Simulation summary

r2SCAN gives InAlAsSb (Pmm2) (under uniaxial strain of +2.4% in the [010] direction, other dimensions fixed) an energy relative to the unstrained cell of 5.218 meV/atom and a uniaxial stress, positive in tension of 2.381 GPa.
HISS predicts that Cd4SeTe3 (P4/mmm) has a volume of 27 Å³/atom.
TASK predicts that Ga₂Al₄Sb₃As₃ (Pmm2) has a hole mass (harmonic mean over directions) of 0.219 m_e.
PBEsol+DMFT gives LaNi₂Ga₂ (I4/mmm) (at the lattice parameters of LaAg₂Ga₂) a largest lasting moment of a d shell in the paramagnet of 0.100 μB, a largest instantaneous moment of a d shell of 1.011 μB and a mass enhancement of the quasiparticles of 1.222.
LDA predicts that AgScPbO₄ (I4̄) (at the lattice parameters of AgScGeO₄) has a calculated band gap of 0.3 eV.
HSE12s predicts that Ni2AuIn (P4/mmm) has a bulk modulus of 155 GPa.
HSE06 predicts that Cd₄S₂SeTe (R3m) has a calculated band gap of 0.8 eV.
PET-OMat-S (machine-learned potential) gives TiIr₂Ga (P4/mmm) a bulk modulus of 213 GPa.
r2SCAN predicts that LuSc3S4F4 (I4mm) (+2.25% biaxial strain in the (110) plane, other dimensions held) (remark: doubtful) has a mean electronic relative permittivity of 6.910 and a long-wavelength refractive index (mean over directions) of 2.629.
Experiment gives BaSi2 (Pnma) a smallest direct gap of 1.39 eV (film, 500 nm, 295 K, direct absorption edge from photocurrent spectrum). DD-r2SCANH gives orthorhombic barium silicide a calculated smallest direct gap of 1.569 eV.
SCAN+rVV10 predicts that CsBaP (P4/nmm) (remark: doubtful) has a hole mass (harmonic mean over directions) of 1.088 m_e.
HSE12s predicts that Ba3IrO6 (C2/m) (remark: not the ground state) has a calculated band gap of 2.0 eV.
r2SCAN gives zirconium(IV) molybdate (ZrMo₂O₈) (Pmn2₁) ([001] axis strained uniaxially by -1%) a static dielectric constant of 12.
HISS predicts that Zr2TiNbN4 (P3m1) has a volume of 11 Å³/atom.
Experimentally, Cu2Al (γ) has a formation enthalpy of -68.9 kJ/mol. HSE06 gives Cu₂Al (P2₁/m) a formation energy of -0.2 eV/atom.
HSE06 predicts that Sr₂HfS₄ (I4/mmm) (at the lattice parameters of Ba₂HfS₄) has an onset of strong absorption (10 per μm) of 3.039 eV, a reflectance at 589 nm of 20.18 %, a refractive index at 589 nm of 2.631, an extinction coefficient at 589 nm of 0.020, a refractive index at 193 nm of 2.264 and an extinction coefficient at 193 nm of 1.214.
HSE06 predicts that W₂GaC (R3m) ((0001)-plane biaxial strain: +2.4%) (remark: doubtful) has an energy relative to the unstrained cell of 13.43 meV/atom.
LDA predicts that LaYP2 (P4/mmm) has a volume of 24 Å³/atom.
MACE-MPA-0 (machine-learned potential) predicts that Ni3Pb (P63/mmc) has a shear modulus (Hill average) of 44.09 GPa, a Young's modulus (Hill average) of 117.3 GPa, an elastic constant C11 of 148.1 GPa, an elastic constant C12 of 77.38 GPa, an elastic constant C13 of 99.29 GPa and an elastic constant C33 of 223.6 GPa.
OFR2 predicts that NbCuIn2 (P4/mmm) has a density of states within about 0.2 eV of the Fermi level of 0.260 states/eV per atom and a mean Fermi velocity of 6.093 10⁵ m/s.
EAM (force field) gives ZrNi6Al (P4/mmm) (-1.5% biaxial strain in the (110) plane) (remark: without LO-TO splitting) a highest zone-center phonon frequency of 343 cm-1.
MACE-MPA-0 (machine-learned potential) gives LuWO4 (P2/c) (+2.4% biaxial strain in the (010) plane) a volume of 12 Å³/atom.
rSCAN gives Cs₂K₂ZnBiP (R3m) (remark: doubtful: it includes the strain energy of another functional's geometry) an energy of mixing from Cs2K2ZnP2 and Cs2K2ZnBi2 in the R-3m structure of 11.93 meV/atom.
HSE06 gives SrPdAu₄ (P6̄m2) an elastic constant C33 of 190.2 GPa, an elastic constant C44 of 33.36 GPa, a Poisson's ratio (Hill average) of 0.330, a longitudinal speed of sound in a polycrystal of 3.448 km/s, a transverse speed of sound in a polycrystal of 1.739 km/s and an elastic Debye temperature of 210.8 K.
PET-OMat-S (machine-learned potential) predicts that Sc₃Ir₃Co₃AlIn₂ (Imm2) has a formation energy of -0.5 eV/atom.
HSE06 predicts that MoVTe₄ (P6̄m2) has a calculated band gap of 0.5 eV.
r2SCAN gives Cu₂NiZrO₄ (P2/m) (remark: doubtful) a hole mass (harmonic mean over directions) of 1.267 m_e.
When Sr2SiO4 (phase not stated) is measured, the formation enthalpy is -2304.5 kJ/mol (298 K). r2SCAN+rVV10 predicts that distrontium silicate (Sr₂SiO₄) (P2₁/m) has a formation energy of -3.3 eV/atom.
HISS+SOC predicts that MgCd3Hg2Se6 (P3m1) has a mean electron effective mass of 0.11 m_e.
PBEsol gives CaOF (C2/m) a calculated smallest direct gap of 4.026 eV.
r2SCAN predicts that Mn₄Fe₂SiGe₅ (Immm) has a formation energy of -0.1 eV/atom.
r2SCAN predicts that Sr₂PtO₄ (Imma) has a hole mass (harmonic mean over directions) of 1.812 m_e.